PbCdSn2Te4 (P2/m), -2.4% uniaxial strain along [001] by r2SCAN → volume 31.6 Å³/atom
ScTlSnBr6 (P312, no. 149), under uniaxial strain of +0.75% in the [1-100] direction by SevenNet-l3i5 (machine-learned potential) → volume 38.8 Å³/atom
BaPbWO6 (P312) by r2SCAN → volume 16.5 Å³/atom
Ti3Pt2Si (P4/mmm, no. 123) by PBEsol → volume 14.6 Å³/atom
PtIrGe2 (Pmc2_1, no. 26) by r2SCAN+rVV10 → volume 15.8 Å³/atom
NaCaCdSb (F-43m) by PET-OMAD-S (machine-learned potential) → volume 26.3 Å³/atom
Ga3AlSb4 (P-43m, no. 215), under 2 GPa pressure by r2SCAN → volume 28.1 Å³/atom
CdHg2MgTe4 (I-4) by MACE-MPA-0 (machine-learned potential) → volume 36.4 Å³/atom
Ti4NbCo5 (P4/mmm), at 3 GPa by r2SCAN → volume 13.4 Å³/atom
Sc3AsSe3Te3 (R3m, no. 160) by r2SCAN+D3(BJ) → volume 26.4 Å³/atom
Li2SrSe2 (P-3m1) by r2SCAN → volume 23.2 Å³/atom
TaGe (I4_1md, no. 109) by SCAN → volume 17.4 Å³/atom
Rb2MgGeO4 (I-4, no. 82) by LDA → volume 15.7 Å³/atom
La3In2Ga (P-3m1, no. 164), under uniaxial strain of +1.5% in the [11-20] direction by r2SCAN+D3(BJ) → volume 29.2 Å³/atom
LiLuSi2O6 (R-3, no. 148) by r2SCAN → volume 10.3 Å³/atom
elpasolite Cs2KScCl6 by TPSS → volume 34.2 Å³/atom
ZrFe4Au (F-43m, no. 216) by LDA → volume 12.7 Å³/atom
C (Fd-3m), -3% biaxial strain in the (110) plane by PBEsol → volume 5.3 Å³/atom; vs lab value: unstrained C (Fd-3m): volume = 5.67 Å³/atom (313 K, diffraction)
B2 RuHf by PBEsol → volume 16.4 Å³/atom; vs lab value: volume = 16.90 Å³/atom (diffraction)
KGeO6I (P312, no. 149), under uniaxial strain of +2.4% in the [1-100] direction by r2SCAN → volume 14.8 Å³/atom
RhNiIn2 (Fm-3m, no. 225) by mBEEF → volume 15.8 Å³/atom
ZrW2Si6 (C222) by PET-MAD-S 1.6 (machine-learned potential) → volume 14.2 Å³/atom
w-boron nitride (P6_3mc, no. 186), under uniaxial strain of -3% in the [11-20] direction by r2SCAN → volume 5.8 Å³/atom; vs lab value: unstrained BN (F-43m): volume = 5.91 Å³/atom (diffraction)
SnSiSe3 (P2_1/c, no. 14) by r2SCAN+rVV10 → volume 27.6 Å³/atom
HfZn2 (P6/mmm, no. 191) by PBEsol → volume 16.2 Å³/atom; vs lab value: HfZn2 (Fd-3m): volume = 16.34 Å³/atom (diffraction)
zinc-blende InSb (F-43m) by LDA → volume 33.7 Å³/atom; vs lab value: volume = 33.98 Å³/atom (diffraction)
wolframite-type scandium tantalate by SevenNet-l3i5+D3(BJ) (machine-learned potential) → volume 11.8 Å³/atom
Ca2SeF2 (I4/mmm, no. 139) by r2SCAN → volume 17.6 Å³/atom
AlRhF6 (R-3, no. 148) by PBEsol → volume 11.2 Å³/atom
NbPt2 (Immm), +3% uniaxial strain along [010] by PBEsol → volume 15.7 Å³/atom; vs lab value: unstrained NbPt2 (Immm): volume = 15.60 Å³/atom (diffraction)
HgMnSSe (Cm, no. 8) by r2SCAN (remark: not the ground state) → volume 25.6 Å³/atom
pyrite-type cobalt phosphosulfide by r2SCAN+rVV10 → volume 13.0 Å³/atom